First-principles data

crystal & space group & method & result & experimental value \\
\hline
BaGeP & Pmma & r2SCAN+rVV10 & σ$_{abs}$/V for a small spherical nanoparticle in water at λ = 400–700 nm 16 μm²/μm³; σ$_{abs}$/V for a small spherical nanoparticle in water at λ = 700–1350 nm 14 μm²/μm³ & - \\
Y3Cu2Zn7 & R-3m & r2SCAN & reflectance (λ = 450 nm) 32 %; reflectance (λ = 550 nm) 57 %; reflectance (λ = 633 nm) 70 %; reflectance (λ = 650 nm) 71 % & - \\
BiSrF$_5$ & C2/c & r2SCAN & Bi quadrupolar coupling magnitude 87.2 MHz; highest pure quadrupole resonance frequency of bismuth 14.5 MHz & - \\
In$_2$Pt$_3$Sc & Cmmm & r2SCAN & mean Bader charge on scandium atoms 1.69 e; mean Bader charge on platinum atoms -1.08 e; mean Bader charge on indium atoms 0.77 e & - \\
Sc2ZrN3 & P-3m1 & r2SCAN & mean Bader charge on scandium atoms 1.83 e; mean Bader charge on zirconium atoms 2.10 e; mean Bader charge on nitrogen atoms -1.92 e & - \\
GaCo$_3$Y$_2$ & P6$_3$/mmc & r2SCAN & net magnetic moment μ 0.66 μB per atom & - \\
LaCa$_4$S$_5$ & I4/mmm & r2SCAN & mean Bader atomic volume of calcium 13.5 Å³; mean Bader atomic volume of lanthanum 21.9 Å³; mean Bader atomic volume of sulfur 32.2 Å³ & - \\
Lu3O4Br & Cmcm & r2SCAN & d$_{NN}$(Lu–O) 2.12 Å; d$_{NN}$(Lu–Br) 3.15 Å & - \\
TaBaFrS$_4$ & P2$_1$/m & r2SCAN with spin–orbit coupling & valence-band spin splitting Δ$_v$ 0.00 meV; valence-band linear Rashba/Dresselhaus spin-splitting coefficient 0.00 eV Å; magnitude of the conduction-band spin splitting 0.00 meV; conduction band spin splitting parameter α$_c$ 0.00 eV Å & - \\
NbScO$_4$ & C2/m & r2SCAN & band gap E$_g$ neglecting spin-orbit coupling (r2SCAN) 3.75 eV & NbScO4 (monoclinic wolframite-type, P2/c): band gap 4.8 eV (powder, UV-vis diffuse reflectance) \\
Rh$_2$La$_3$Ge$_7$ & Cmmm & r2SCAN & optical dielectric constant (real part, 633 nm) 0.32; Im(ε) at 633 nm 22 & - \\
Ni3V2O8 & Cmce & GW (G₀W₀@r2SCAN) & calculated direct gap E$_g$^dir 3.27 eV; calculated band-gap energy (incl. SOC) 3.27 eV; magnitude of the valence-band-edge exchange splitting 0.00 eV; absolute energy difference between the majority- and minority-spin CBMs 0.13 eV; quasiparticle renormalization factor Z at the VBM 0.68; quasiparticle weight at the conduction band minimum 0.68 & band gap 2.35 eV (Kagome staircase, commensurate antiferromagnetic state, single crystal, 1.6 K, optical absorption) \\
Ir$_2$La$_3$Ge$_4$ & C2/m & r2SCAN & σ$_{abs}$/V for a small spherical nanoparticle in water at λ = 400–700 nm 15 μm²/μm³; σ$_{abs}$/V for a small spherical nanoparticle in water at λ = 700–1350 nm 5.5 μm²/μm³ & - \\
FrCmSe$_2$ & R-3m & r2SCAN+rVV10 & E_above_hull 0.0 meV atom⁻¹; density ρ 7.64 g/cm³; total magnetic moment 0.00 μB per formula unit; formation energy with SOC -1.881 eV per atom & - \\
C16H18O8Zn & C2 & HSE06 & calculated direct gap E$_g$^dir 4.95 eV; calculated band-gap energy (incl. SOC) 4.87 eV & - \\
In$_4$ZnPd$_2$ & R-3m & r2SCAN & σ$_{abs}$/V for a small spherical nanoparticle in water at λ = 400–700 nm 16 μm²/μm³; σ$_{abs}$/V for a small spherical nanoparticle in water at λ = 700–1350 nm 2.4 μm²/μm³ & - \\